DFT results

| Compound | Space group | System | Method | Remark | Result | measured |
|---|---|---|---|---|---|---|
| AsSbSeTe2 | - | nanosheet, +1.5% in-plane biaxial strain | GGA-PBEsol | - | energy relative to the unstrained cell 3.697 meV/atom; mean in-plane stress, positive in tension 1.361 N/m | - |
| MoSTe | P3m1 | - | PBE+D3(BJ) | - | lattice constant a 3.315 Å; lattice constant c 25.74 Å; density 6.932 g/cm³; mean distance to the nearest neighbour 2.540 Å | - |
| Pt3Zn3Sn2 | Pmm2 | -0.8% uniaxial deformation along [100] | PET-OMat-S (machine-learned potential) | - | volume 17.8 Å³ per atom | - |
| ordered W0.5Mo0.5N | P6_3/mmc | - | GGA-PBE | - | lowest optical phonon at the zone centre (negative if imaginary) 74.92 cm⁻¹ | - |
| ordered Ta0.5Nb0.5O2 | Cmmm | - | SevenNet-0 (machine-learned potential) | - | shear modulus (Hill average) 69.18 GPa; Young's modulus (Hill average) 187.4 GPa | - |
| Ti2N2S | Cmc21 | - | GGA-PBEsol | - | longest distance from N to its first shell of neighbours 1.899 Å | - |
| B2 CoTi | Pm-3m | - | SevenNet-l3i5 (machine-learned potential) | - | formation energy -0.44 eV per atom | formation enthalpy = -82.6 kJ/mol (298 K, direct synthesis calorimetry) |
| W2V2SeTe7 | P3m1 | on the lattice of W2Mo2SeTe7 | r²SCAN | - | net magnetic moment 0.17 μB per atom | - |
| MnRuPtNi9 | P4mm | - | GGA-PBE | doubtful: it includes the strain energy of another functional's geometry | formation energy 0.01 eV per atom | - |
| Sn3Ge3N8 | R-3m | - | GGA-PBEsol | - | volume 11.6 Å³ per atom | - |
| ordered Mg0.5Zn0.5O | Pmn2_1 | pressure: 5 GPa | GGA-PBEsol | - | lattice constant a 3.238 Å; lattice constant b 5.544 Å; lattice constant c 5.103 Å; density 4.412 g/cm³; mean distance to the nearest neighbour 1.946 Å; shortest distance from Zn to its first shell of neighbours 1.952 Å | - |
| SiGe5N8 | Pm | - | LDA | - | mean electron effective mass 0.30 electron masses | - |
| α-Sn | Fd-3m | +1.5% biaxial strain in the (001) plane | r²SCAN | - | density 5.481 g/cm³; mean distance to the nearest neighbour 2.859 Å; shortest distance from Sn to its first shell of neighbours 2.859 Å; longest distance from Sn to its first shell of neighbours 2.859 Å; strain normal to the (001) plane -1.418 % | unstrained Sn (grey, diamond, Fd-3m): density = 5.75 g/cm³ (298 K) |
| ordered Sb2Se2.5S0.5 | - | nanosheet, uniaxial ΔL/L0 = -0.8% along the in-plane direction orthogonal to a shortest lattice vector | PBE0@PBE | - | computed smallest direct gap 2.254 eV | - |
| Mo4SSeTe6 | Pm | - | PBE+D3(BJ) | - | formation energy -0.38 eV per atom | - |
| NbCo2Al | P4/mmm | - | GGA-PBEsol | - | density of states within about 0.2 eV of the Fermi level 0.736 states/eV per atom; mean Fermi velocity 3.840 10⁵ m/s | - |
| ordered In0.5Al0.5Sb | P3m1 | - | r²SCAN | - | volume 32.3 Å³ per atom | - |
| hexagonal LiO | P6_3/mmc | +1% uniaxial deformation along [11-20] | GGA-PBEsol | - | energy relative to the unstrained cell 0.235 meV/atom; uniaxial stress, positive in tension 1.496 GPa | - |
| ordered W0.5Mo0.5Se2 | P-6m2 | (0001) biaxial strain, ε = +1.2% | LDA | - | lowest optical phonon at the zone centre (negative if imaginary) 29.15 cm⁻¹ | - |
| MgIr2Al | Fm-3m | in the MgIr2Si lattice | r²SCAN | - | lowest optical phonon at the zone centre (negative if imaginary) 169.5 cm⁻¹ | - |
| ordered Si1.5Ge0.5C | P3m1 | - | PET-MAD-S 1.6 (machine-learned potential) | - | shear modulus (Hill average) 80.56 GPa; Young's modulus (Hill average) 204.5 GPa; elastic constant C11 238.8 GPa; elastic constant C12 60.55 GPa; elastic constant C13 113.2 GPa; elastic constant C33 313.3 GPa | - |
| hexagonal-diamond Ge | - | -1.5% uniaxial deformation along [11-20] | GGA-PBE | - | energy relative to the unstrained cell 2.066 meV/atom; uniaxial stress, positive in tension -1.868 GPa | - |
| cubic perovskite CdZrO3 | - | in the CaZrO3 lattice | LDA | - | density of states within about 0.2 eV of the Fermi level 0.254 states/eV per atom | - |
| Ta3Mo2CrN6 | C2/m | -0.75% biaxial strain in the (001) plane | GGA-PBEsol | - | density of states within about 0.4 eV of the Fermi level 0.384 states/eV per atom | - |
| WSnSe4 | Pmn2_1 | pressure: 1 GPa | r²SCAN | - | computed band gap 0.00 eV | - |
| ordered Mg0.25Cd0.75S | Pm | in the MgZn3S4 lattice | r²SCAN | - | mean electron effective mass 0.22 electron masses | - |
| Na3LiS4 | P-3m1 | +1.2% biaxial strain in the (0001) plane | LDA | - | strain normal to the (0001) plane -0.410 % | - |
| SrTiN2 | P4/nmm | - | GGA-PBEsol | - | lattice constant a 3.858 Å; lattice constant c 7.653 Å; density 4.767 g/cm³; mean distance to the nearest neighbour 2.068 Å; shortest distance from N to its first shell of neighbours 1.825 Å; longest distance from N to its first shell of neighbours 2.038 Å | a = 3.88, c = 7.699 Å (powder X-ray diffraction) |
| MoS2 | - | sheet, -1.5% uniaxial strain along a shortest lattice vector | REBO (force field) | without LO-TO splitting | highest zone-center phonon frequency 504 cm⁻¹ | - |
| Lu2ScAlO6 | P4/mmm | - | GGA-PBEsol | - | volume 10.9 Å³ per atom | - |
| YBiSbO4Br | I4/mmm | -0.75% biaxial strain in the (001) plane | PET-OMat-S (machine-learned potential) | - | energy relative to the unstrained cell 1.378 meV/atom; mean in-plane stress, positive in tension -1.718 GPa | - |
| ZrN | P6_3/mmc | +0.5% uniaxial deformation along [0001] | SevenNet-0 (machine-learned potential) | - | lowest optical phonon at the zone centre (negative if imaginary) 84.79 cm⁻¹ | - |